First-principles data

Q: What does PBE give for a substitutional O impurity at the N site (O_N) in Ca2NCl (space group No. 164) (1 out of 9) (remark: doubtful)?
A: The total spin moment per cell is 0.281 μ_B and the maximum atom-resolved spin moment is 0.005 μ_B.

Q: What does RPBE give for a neutral N monovacancy (V_N) (next to 2 Ge and 1 Si) in Ge3Si3N8 (space group No. 174) (28-atom cell, μi = μi(pure element)) (remark: doubtful: it includes the strain energy of another functional's geometry)?
A: The formation enthalpy is 2.45 eV.

Task: estimate the PET-MAD-S 1.6 (machine-learned potential) result for the (110) HfTiN2 surface (space group No. 123) (film thickness 4.4 Å).
Answer: surface energy γ 1.49 J/m2

Q: What does PBEsol give for a substitutional Fe impurity at the Co site (Fe_Co) (site 1 of 2) in Co3NiSi8 (space group No. 47) (1 out of 6)?
A: The mean density of states in a window of roughly ±0.4 eV centred on EF is 0.319 states/eV per atom.

Q: What does PBEsol give for the (010) Fe2SiP surface (space group No. 26) (film thickness 5.9 Å) (remark: doubtful)?
A: The surface energy γ is 3.48 J/m2.

Task: estimate the r2SCAN result for Mn3Co3S2O4 (space group No. 12) (remark: doubtful: it includes the strain energy of another functional's geometry).
Answer: E_form -0.81 eV/atom

Task: estimate the PET-MAD-S 1.6 (machine-learned potential) result for the (100) surface of ZrTiSi2 (space group P21/m) (5.1 Å film).
Answer: surface energy γ 1.92 J/m2

Task: estimate the SCAN result for NbW4 (space group I4/mmm).
Answer: mean density of states in a window of roughly ±0.4 eV centred on EF 0.380 states/eV per atom

Task: estimate the rSCAN result for a substitutional Bi impurity at the W site (Bi_W) in Ta2WMo2C5 (space group No. 156) (1 out of 4) (remark: doubtful: it includes the strain energy of another functional's geometry).
Answer: energy of substitution 7.55 eV

Task: estimate the LDA result for the (001) Nb surface (space group No. 229) (film thickness 9.8 Å).
Answer: mean density of states in a window of roughly ±0.2 eV centred on EF 1.019 states/eV per atom

Q: What does r2SCAN give for a substitutional Nb impurity at the Ti site (Nb_Ti) (site 1 of 3) in Ti5Al2C3 MAX phase (1 out of 20)?
A: The mean density of states in a window of roughly ±0.4 eV centred on EF is 0.313 states/eV per atom.

Q: What does PBEsol give for TiWTa2Ge4Si4 (space group No. 21)?
A: The E_form is -0.36 eV/atom.

Q: What does WC give for the (11-20) Ga2AlP3 surface (space group No. 156) (film thickness 5.7 Å) (remark: doubtful: it includes the strain energy of another functional's geometry)?
A: The surface energy γ is 1.00 J/m2.

In the lab, KSb2 (C2/m) shows a = 14.176, b = 4.242, c = 7.093 Å (295 K, Guinier powder X-ray diffraction, on the paper's own axes).
Task: estimate the r2SCAN result for KSb2 (space group No. 12).
Answer: cell length a 13.46 Å, lattice constant b 4.177 Å, lattice constant c 8.558 Å, mass density 4.020 g/cm^3, ⟨dNN⟩ 3.118 Å and lattice angle β of the conventional cell 103.9 °

When bulk ZrTiO4 (alloy, Pbcn) is measured, the band gap is 3.65 eV (diffuse reflectance at room temperature).
Task: estimate the PBE result for the (100) ZrTiO4 surface (space group No. 51) (film thickness 5.8 Å).
Answer: computed bandgap 2.22 eV

Q: What does r2SCAN+rVV10 give for TaWCN (space group No. 25)?
A: The mean density of states in a window of roughly ±0.4 eV centred on EF is 0.099 states/eV per atom.

As measured, Li2TiO3 (A) has a formation enthalpy of -1670.7 kJ/mol, or -2.8859 eV/atom (298 K).
Task: estimate the LDA result for Li2TiO3 (space group C2/c) (remark: doubtful: it includes the strain energy of another functional's geometry).
Answer: E_form -2.93 eV/atom

Experimentally, Ag (Fm-3m) has a mean surface energy of 1.14 J/m² (crystal-vapour).
Q: What does EAM (force field) give for the (10-11) Ag surface (space group No. 166) (film thickness 12.3 Å)?
A: The surface energy γ is 0.65 J/m2.

Task: estimate the r2SCAN result for the (11-20) LaAgO2 surface (space group No. 194) (film thickness 7.7 Å).
Answer: computed smallest valence-to-conduction band gap at the same k-point 2.824 eV

Q: What does r2SCAN+D3(BJ) give for a sheet of MoW3S8 (space group R3m) (1 layer)?
A: The cleavage energy Ecl is 0.45 J/m2.

Q: What does LDA give for the (0001) surface of Au3Mg2 (space group P-3m1) (11.2 Å film)?
A: The work function φ is 3.85 eV.

Q: What does PBEsol+D3 give for Sn4S4Te3Se (space group No. 156)?
A: The mean atomic volume is 25.1 Å^3/atom.

When bulk ZnSnAs2 (I-42d) is measured, the band gap is 0.59 eV (single crystal).
Task: estimate the r2SCAN+rVV10 result for the (11-20) ZnSnAs2 surface (space group No. 156) (film thickness 8.4 Å).
Answer: computed smallest valence-to-conduction band gap at the same k-point 0.709 eV

Task: estimate the r2SCAN result for the (10-10) Ni2In3 surface (space group No. 164) (film thickness 7.5 Å) (remark: doubtful: it includes the strain energy of another functional's geometry).
Answer: surface energy γ 1.35 J/m2